Calculated properties

compound; symmetry; functional; volume [Å³ per atom]; observed
B1 calcium telluride; -; GGA-PBEsol; 31.2; volume = 31.93 Å³/atom (diffraction)
HfB2O5; P21/c; BEEF-vdW; 8.7; -
srebrodolskite (dicalcium ferrite); -; HSE06+D3; 12.1; volume = 12.40 Å³/atom (diffraction)
gadolinium dicarbide; I4/mmm, #139; vdW-DF2; 15.8; -
bcc iron; Im-3m, #229; vdW-DF3-opt2; 11.1; volume = 11.77 Å³/atom (300 K, diffraction)
Ga4SnSe7; Pc, #7; BEEF-vdW; 28.7; volume = 26.25 Å³/atom (293 K, diffraction)
wurtzite gallium nitride; -; GGA-PBE; 11.8; volume = 11.52 Å³/atom (diffraction)
hexagonal vanadium disilicide; -; GGA-PBEsol; 12.4; volume = 12.82 Å³/atom (diffraction)
HfAg; P4/nmm, #129; GGA-PBE; 19.7; -
AlB2-type yttrium disilicide; -; rVV10; 19.5; volume = 17.53 Å³/atom (diffraction)
monoclinic thallium gallium diselenide; -; r2SCAN-L; 29.1; volume = 28.00 Å³/atom (diffraction)
CsCdAuS2; Cmme, #67; DFT-LDA; 25.9; volume = 27.93 Å³/atom (diffraction)
cubic perovskite CsCaCl3; Pm-3m; rev-vdW-DF2; 31.0; -
chalcopyrite silver gallium telluride; -; BEEF-vdW; 32.7; volume = 29.51 Å³/atom (diffraction)
alpha-silver gallium oxide; -; GGA-PBEsol; 11.9; AgGaO2 (Pna21): volume = 13.59 Å³/atom (293 K, diffraction)
Tm2CdS4; Fd-3m; r2SCAN0; 24.4; -
LiSrBO3; P21/c, #14; optB88-vdW; 11.8; volume = 11.64 Å³/atom (diffraction)
rock-salt lithium chloride; Fm-3m, #225; HSE; 16.7; volume = 17.00 Å³/atom (diffraction)
Th7Rh3; P63mc, #186; HSEsol; 26.4; volume = 27.40 Å³/atom (diffraction)
hexagonal phosphorus pentoxide; R3c, #161; PET-MAD (a learned potential that was trained on r2SCAN), at its own relaxed structure and not DFT's; 15.2; volume = 14.59 Å³/atom (diffraction)
K4Si23 clathrate; -; PBE+D3; 19.8; volume = 20.24 Å³/atom (diffraction)
Cu3Au-type PtCu3; -; AM05; 12.3; -
nickel orthotellurate; R3, #146; GGA-PBEsol; 10.2; volume = 10.34 Å³/atom (diffraction)
Bi6Cu3S10I; Pnma, #62; r2SCAN-L; 24.3; volume = 23.98 Å³/atom (296 K, diffraction)
Na2ZnGe2Se6; I4/mcm, #140; BEEF-vdW; 27.8; volume = 25.62 Å³/atom (293 K, diffraction)
CaNb2O6; Pbcn; MACE-MPA-0 (a learned potential that was trained on PBE), at its own relaxed structure and not DFT's; 13.2; volume = 12.41 Å³/atom (diffraction)
Cs2Sb; Pnma, #62; optB88-vdW; 47.5; volume = 46.27 Å³/atom (diffraction)
D8₈ Mn5Si3; -; rev-vdW-DF2; 11.3; volume = 12.38 Å³/atom (diffraction)
o-terbium manganite; -; PBE+U; 11.8; volume = 11.43 Å³/atom (diffraction)
NbIr; P4/mmm, #123; revPBE; 16.2; volume = 15.68 Å³/atom (diffraction)
CoTiO3; R-3; BLYP; 10.7; volume = 10.31 Å³/atom (diffraction)
Ce6Si4S17; P-1; GGA-PBE; 24.0; volume = 23.41 Å³/atom (diffraction)